DFT results

r2SCAN run on Au₄Cu₂Li₃ (C2/m, #12) finished: volume per atom = 14.7 Å^3/atom
PET-OMAD-S+D3(BJ) (machine-learned potential) run on Rb₅H₃Cl₂ (C2/m, #12) finished: volume per atom = 27.9 Å^3/atom
HSE06 run on strontium zirconium selenide (SrZrSe₃) (Pnma, #62) finished: volume per atom = 26.1 Å^3/atom
PET-MAD-S 1.6 (machine-learned potential) run on Ca₂In (Pnma, #62) finished: volume per atom = 32.0 Å^3/atom [experiment: volume = 32.53 Å³/atom (diffraction)]
PBEsol run on ZrTi3O8 (Pm) finished: volume per atom = 12.1 Å^3/atom
SevenNet-0 (machine-learned potential) run on La₂BiSbO₈ (I4̄, #82) finished: volume per atom = 15.1 Å^3/atom
PBEsol run on Ba₂IrRhSb₂F₂ (P4̄m2, #115) finished: volume per atom = 22.0 Å^3/atom
HSE06 run on Mg₂CdHg₅S₈ (I4̄2m, #121) (remark: doubtful: two programs disagree under PBEsol) finished: volume per atom = 25.1 Å^3/atom
MACE-MPA-0 (machine-learned potential) run on Cu₂CdSnBi₂ (P4̄m2, #115) finished: volume per atom = 24.2 Å^3/atom
PBEsol run on Sr₂Ca₂SO₃ (Imm2, #44) finished: volume per atom = 17.9 Å^3/atom
PET-OMAD-S (machine-learned potential) run on TaRuAu (I4mm, #107) finished: volume per atom = 16.0 Å^3/atom
MACE-MPA-0 (machine-learned potential) run on Mg₃ZnTe₄ (Cm, #8) finished: volume per atom = 33.4 Å^3/atom
r2SCAN run on CdIn₂SnAs₂P₂ (Fmm2, #42) finished: volume per atom = 27.0 Å^3/atom
r²SCAN+D3(BJ) run on TaWS₃Te (Cm, #8) finished: volume per atom = 20.5 Å^3/atom
PET-OMat-S (machine-learned potential) run on TaCr₅ (Cmmm, #65) finished: volume per atom = 12.7 Å^3/atom
PET-MAD-S 1.6 (machine-learned potential) run on YLu₃Si₄ (Cm, #8) finished: volume per atom = 20.2 Å^3/atom